Computed values

[r2SCAN+rVV10] InAl4As5 (C2221): volume per atom = 24 Å³ per atom
[r2SCAN+rVV10] BNH2 (Pmc21): volume per atom = 9 Å³ per atom [observed: BNH2 (P43212): volume 10.14 Å³/atom (diffraction)]
[r²SCAN] BeThSbN (#129): volume per atom = 20 Å³ per atom
[r²SCAN] Cu5Te4 (#164): volume per atom = 22 Å³ per atom